{"compound": "Fe-Au-In compound FeAu2In", "space_group": "No. 47", "system": "-1.5% uniaxial strain along [100]", "method": "PET-OMat-S (machine-learned potential)", "volume [Å3/atom]": 17.5}
{"compound": "titanium tin selenide (TiSn3Se8)", "system": "nanosheet, +0.75% uniaxial strain in its plane, at right angles to a shortest lattice vector", "method": "MS0", "valence band maximum below the vacuum level [eV]": 5.99}
{"compound": "Y-Ni-Zn compound Y2NiZn", "space_group": "No. 123", "method": "HSE06", "lowest zone-centre optic mode frequency (negative when imaginary) [cm^-1]": 90.20}
{"compound": "niobium monosulfide", "space_group": "No. 187", "system": "+1% biaxial strain in the (10-10) plane", "method": "r2SCAN+rVV10+SOC", "electronic density of states near the Fermi level (within about 0.2 eV) [states/eV per atom]": 0.606, "mean Fermi velocity ⟨vF⟩ [10⁵ m/s]": 5.787, "strain energy Es [meV/atom]": 3.635, "mean in-plane stress σ∥ (positive = tensile) [GPa]": 3.696}
{"compound": "Cr-Mo-Pt-Ni compound CrMoPt2Ni12", "space_group": "No. 65", "method": "PBEsol", "volume [Å3/atom]": 11.3}
{"compound": "potassium strontium niobium oxide (K2SrNb2O7)", "space_group": "No. 139", "method": "PBEsol", "effective mass of electrons [m_0]": 0.42}
{"compound": "Ca2Pd3Ga", "space_group": "R-3m", "method": "PBEsol", "electronic density of states near the Fermi level (within about 0.2 eV) [states/eV per atom]": 0.397, "Voigt–Reuss–Hill shear modulus [GPa]": 39.27, "modulus of elasticity (Hill average) [GPa]": 104.0, "elastic constant C11 [GPa]": 169.2, "elastic constant C12 [GPa]": 58.83, "elastic constant C13 [GPa]": 63.55}
{"compound": "Ru-Cu-Zn compound RuCuZn2", "space_group": "No. 123", "method": "PET-OMAD-S (machine-learned potential)", "Voigt–Reuss–Hill shear modulus [GPa]": 75.91, "modulus of elasticity (Hill average) [GPa]": 197.9, "elastic constant C11 [GPa]": 261.9, "elastic constant C12 [GPa]": 89.77, "elastic constant C13 [GPa]": 148.2, "elastic constant C33 [GPa]": 217.7}
{"compound": "Sb3Al2N3P2", "space_group": "No. 8", "method": "PBEsol", "volume [Å3/atom]": 19.2}
{"compound": "HfTi3Si2C6", "space_group": "P3m1", "system": "+1.6% uniaxial strain along [11-20]", "method": "PBEsol", "a [Å]": 3.276, "cell length c [Å]": 16.05, "theoretical density [g/cc]": 4.960, "mean NN distance [Å]": 1.968, "shortest Si–neighbor distance in the first coordination shell [Å]": 1.858, "longest center-to-vertex distance in the Si coordination polyhedron [Å]": 1.983}
{"compound": "PtGa2SnO6", "space_group": "R3", "method": "MACE-MPA-0 (machine-learned potential)", "volume [Å3/atom]": 11.6}
{"compound": "copper tungsten oxide (Cu2WO5)", "space_group": "No. 12", "method": "PBEsol+DMFT", "largest long-lived d-shell local moment in the paramagnetic state [Bohr magnetons]": 0.882, "largest instantaneous d-shell moment m_inst [Bohr magnetons]": 0.954}
{"compound": "cubic Laves phase Au2Pb", "system": "-1% biaxial strain in the (001) plane", "method": "r2SCAN", "lowest zone-centre optic mode frequency (negative when imaginary) [cm^-1]": -26.73}
{"compound": "Zn5Te2SSe2", "space_group": "P1", "system": "P1 order with 39% unlike pairs", "method": "HSE06", "energy difference ΔE with respect to the P1 arrangement having 67% dissimilar-atom pairs [meV/atom]": 1.370}
{"compound": "InGe3O6H3", "space_group": "R3m", "method": "B3LYP", "computed band-gap energy [eV]": 3.76}
{"compound": "chalcopyrite silver aluminium sulfide", "space_group": "No. 122", "method": "HSE06", "formation energy from the elements [eV atom⁻¹]": -0.89}
{"compound": "beryllium iron silicide (BeFe2Si)", "space_group": "No. 123", "method": "r2SCAN", "net magnetization [μ_B/atom]": 0.33}
{"compound": "Au-Cd-Ga compound AuCd5Ga4", "space_group": "No. 166", "method": "PBEsol", "electronic density of states near the Fermi level (within about 0.2 eV) [states/eV per atom]": 0.322, "Voigt–Reuss–Hill shear modulus [GPa]": 12.44, "modulus of elasticity (Hill average) [GPa]": 34.98, "elastic constant C11 [GPa]": 97.53, "elastic constant C12 [GPa]": 60.86, "elastic constant C13 [GPa]": 51.11}
{"compound": "Ni-Pd-Sn compound Ni3PdSn3", "space_group": "No. 8", "method": "RPA@r2SCAN", "remark": "doubtful: it includes the strain energy of another functional's geometry", "formation energy from the elements [eV atom⁻¹]": -0.20}
{"compound": "Pd-Pt-Au-Ag compound Pd2Pt7AuAg", "space_group": "No. 8", "method": "r2SCAN", "electronic density of states near the Fermi level (within about 0.4 eV) [states/eV per atom]": 1.231}
{"compound": "molybdenum diselenide", "space_group": "No. 187", "system": "at 0.5 GPa", "method": "HSE06+D3", "computed band-gap energy [eV]": 1.80, "measured": "MoSe2 (P-6m2): optical gap 1.57 eV (film, 1 layer, 300 K, micro-photoluminescence)"}
{"compound": "platinum monosulfide", "space_group": "No. 84", "method": "PBEsol", "remark": "doubtful: the gap is so narrow that the bands may be inverted", "effective mass of electrons [m_0]": 0.77}
{"compound": "magnesium lanthanum zirconium oxide (MgLa2ZrO6)", "space_group": "No. 148", "system": "+0.5% biaxial strain in the (0001) plane", "method": "r2SCAN", "effective mass of electrons [m_0]": 2.09}
{"compound": "AlGeTaO6", "space_group": "No. 102", "system": "+1% uniaxial strain along [001]", "method": "r2SCAN0", "computed band-gap energy [eV]": 4.82}